Calculations on Al<sub>2</sub>B<sub>3</sub>As<sub>3</sub>Sb<sub>2</sub> in Imm2 (at 16 GPa) with HSE12s yield a calculated E<sub>gap</sub> of 0.00 eV.
With DD-r2SCANH, we obtain for Zn2Ge2P3Sb in C2 a calculated E<sub>gap</sub> of 1.37 eV.
Calculations on ZnCdSe<sub>2</sub> in Pmc2<sub>1</sub> with GW (G₀W₀@r2SCAN) yield a calculated E<sub>gap</sub> of 1.97 eV. Experimentally, ZnCdSe2 (alloy, F-43m) has a band gap of 2.1 eV (experimental value quoted from Adachi's 2009 compilation).
Calculations on Sc<sub>2</sub>CaTe<sub>3</sub> in P-3m1 (with the lattice vectors of CaY<sub>2</sub>Te<sub>3</sub>) with vdW-DF-C09 yield a calculated E<sub>gap</sub> of 0.00 eV.
Calculations on IrLaGe<sub>2</sub>Si in I4mm with GGA-PBEsol yield a calculated E<sub>gap</sub> of 0.00 eV.
With BEEF-vdW, we obtain for Hf<sub>2</sub>SSe<sub>2</sub>Te in P3m1 (+0.75% [11-20] uniaxial strain) a calculated E<sub>gap</sub> of 0.00 eV.
With rev-vdW-DF2, we obtain for In6AlAs6Sb in R3m a calculated E<sub>gap</sub> of 0.00 eV.
Calculations on AlGa<sub>2</sub>PN<sub>2</sub> in Imm2 with DFT-LDA yield a calculated E<sub>gap</sub> of 0.00 eV.
With HSE, we obtain for Mo4SiGe in I422 a calculated E<sub>gap</sub> of 0.00 eV.
With HSE06+D3(BJ), we obtain for ZnN6 in P21/c a calculated E<sub>gap</sub> of 4.94 eV.
Calculations on ZnCuPdLa in R3m (biaxially strained by -3.6% in the (11-20) plane) with HSE yield a calculated E<sub>gap</sub> of 0.00 eV.
Calculations on Cu3S2 in R32 with DFT-LDA yield a calculated E<sub>gap</sub> of 0.00 eV.
Calculations on GaAuTi in F-43m (biaxially strained by -3.6% in the (001) plane) with r²SCAN yield a calculated E<sub>gap</sub> of 0.66 eV.
Calculations on Rh<sub>2</sub>V in Cmcm with DFT-LDA yield a calculated E<sub>gap</sub> of 0.00 eV.
With rSCAN, we obtain for AlGaZnS<sub>2</sub>O<sub>2</sub> in C2 a calculated E<sub>gap</sub> of 1.81 eV.
With M06-SX, we obtain for TiPdNiGa in F-43m a calculated E<sub>gap</sub> of 0.00 eV.